trigonal PbMgGe₂Cl₁₄ [P3̄1c] | vdW-DF-cx | mass per unit volume: 2.62 g/cc | E_hull (compound itself excluded from the hull): 33 meV atom⁻¹
monoclinic Ca₁₁Te₉Br₄ [C2/m] | r²SCAN+rVV10 | E_form: -1.99 eV/atom
tetragonal Hf₂Bi [I4/mmm], (001) surface plane | r²SCAN+rVV10 | WF: 4.39 eV
orthorhombic Tb₂Rh₃Ge₅ [Ibam], H interstitial (Hᵢ) | DFT (r2SCAN) (remark: 4f moments left out) | H binding energy (one added atom): -0.29 eV | change in cell volume induced by one extra hydrogen atom: 3.6 Å³ | Δμ_tot of the cell upon incorporation of a single H atom: 0.31 μB
orthorhombic Ag₂SbTeO₇ [Imma], compare: mixture | BEEF-vdW | BEEF-vdW formation energy: -0.729 eV/atom | BEEF-vdW ensemble standard deviation of the formation energy: 0.157 eV/atom | uncertainty in the energy above the competing-phase mixture: 58 meV atom⁻¹ | share of ensemble functionals that energetically favor it over the mixture of competing phases: 11 %
wurtzite (2H) Al₂GaInN₄ layer 16 µm thick with a dopant density of 2 × 10^15 cm^-3 | Quantum ESPRESSO (PBE) | VBD: 3570 V | log10 of the tunneling current at the breakdown voltage: 3.77 A/cm² | E(αn = 10⁴ cm⁻¹): 3.15 MV/cm | Eth,h: 2.67 eV
TiSeCl [P21/m] | r²SCAN+rVV10 | net spin moment: 0.00 Bohr magnetons per atom
triclinic Ac₄(AsO₃)₃(AsO₄) [P1], start: r²SCAN | GW (G0W0@r²SCAN) | calculated E_gap: 6.01 eV
antiferroelectric orthorhombic sodium niobium oxide [Pbcm] | DFT (r2SCAN) | mass per unit volume: 4.59 g/cc | E_hull (compound itself excluded from the hull): -50 meV atom⁻¹ | cohesion energy: 5.95 eV/atom; vs experiment: density = 4.575 g/cm³ (lueshite, X-ray density)
orthorhombic SrLaGe [Pnma] | DFT (r2SCAN) | volume: 34.0 Å^3/atom
monoclinic Be₄P₆N₁₂S [Cm], (010) surface plane, terminated at a different atomic plane | DFT (r2SCAN) | specific surface energy: 1.62 J/m²
GaP with an AlP content of 10% and beryllium doping of 10^19 cm⁻³, for a growth temperature of 1000 °C and an anion share of 0.4 | HSE (33% exact exchange) with charged-cell correction | acceptor depth: 0.0452 eV
cubic Cu₄HfTe₄ [P4̄3m] | r²SCAN+rVV10 | mass per unit volume: 7.15 g/cc | E_hull (compound itself excluded from the hull): 73 meV atom⁻¹ | cohesion energy: 4.00 eV/atom
tetragonal CsYNi₄As₄ [P4/mmm], (001) surface plane, non-spin-polarized | DFT (r2SCAN) | WF: 0.86 eV
Sn in Al42Ga6N48 at +1.5% strain | Our DFT code (r²SCAN, Freysoldt) | depth of the transition level between the +1 and −1 charge states: 0.474 eV | effective Hubbard U of the defect: -0.210 eV | optical ionisation energy: 1.63 eV
alpha-LiFeO2-type lithium indate | hybrid DFT (HSE06) | calculated E_gap: 3.45 eV; vs experiment: band gap = 4.0 eV (tetragonal, powder, UV-vis diffuse reflectance)
Pd2TlPb4Bi [Cc] | r²SCAN+rVV10 | E_form: -0.16 eV/atom
tetragonal Pt₃Si [I4/mcm] | DFT (r2SCAN) | volume: 14.7 Å^3/atom
orthorhombic PaUAs₄ [Pmma] | DFT (r2SCAN) | largest atomic magnetic moment: 1.93 μB | net magnetization: 0.00 T | magnitude of the spin polarization at the Fermi level: 0.0 % | energy of the lowest non-ferromagnetic order relative to the ferromagnetic state: -6 meV per magnetic atom
orthorhombic AcPdGe₂ [Immm] | DFT (r2SCAN) | mass per unit volume: 8.90 g/cc | E_hull (compound itself excluded from the hull): 66 meV atom⁻¹ | cohesion energy: 4.63 eV/atom | DOS(EF): 0.38 per eV per atom
10 µm of 2H-BP, doped to 1e16 cm⁻³ | VASP (PBE) | VBD: 261 V | E_max at breakdown: 1.02 MV/cm | electron drift velocity under breakdown conditions: 1.03 10⁷ cm/s | Eth,h: 3.14 eV
tetragonal CuBe₂GaSe₄ [I4̄2m] | HSE06+D3 | E_form: -0.74 eV/atom
B2 barium monotelluride | r²SCAN+rVV10 | net spin moment: 0.00 Bohr magnetons per atom
TiC electrode on a HfO₂/SiO₂ bilayer (2.1 nm/0.5 nm) with 3 oxygen-plane and 4 contact-plane vacancies | Our DFT code (r²SCAN) | Vth: 0.847 V | log10 gate leakage: -8.96 A/cm² | Φm,eff: 5.05 eV
rhombohedral La₂ON [R3̄m], (0001) surface plane | DFT (r2SCAN) | specific surface energy: 1.14 J/m²
CaBe2Ge2-type BaPt₂As₂, (110) surface plane | DFT (r2SCAN) | WF: 3.43 eV
tetragonal ScOs₄Al₈ [I4/mmm] | DFT (r2SCAN) (remark: the magnetic order is undecided) | largest atomic magnetic moment: 0.36 μB | net magnetization: 0.04 T | magnitude of the spin polarization at the Fermi level: 33 % | energy of the lowest non-ferromagnetic order relative to the ferromagnetic state: 0.0 meV per magnetic atom
rhombohedral NaInBr₂ [R3̄m] | r²SCAN+rVV10 | mass per unit volume: 4.09 g/cc | E_hull (compound itself excluded from the hull): 51 meV atom⁻¹ | cohesion energy: 2.91 eV/atom
tetragonal Th₃N₃Te₂ [I4/mmm], (001) surface plane | r²SCAN+rVV10 | specific surface energy: 0.77 J/m²
C11b Zr₂Pd, (110) surface plane | r²SCAN+rVV10 | specific surface energy: 2.07 J/m²
CaNi2Ge2 [I4/mmm] | DFT (r2SCAN) | volume: 16.4 Å^3/atom
Li2BeSiO4 [Pc] | DFT (r2SCAN) | high-frequency dielectric constant ε∞ (r2SCAN): 2.67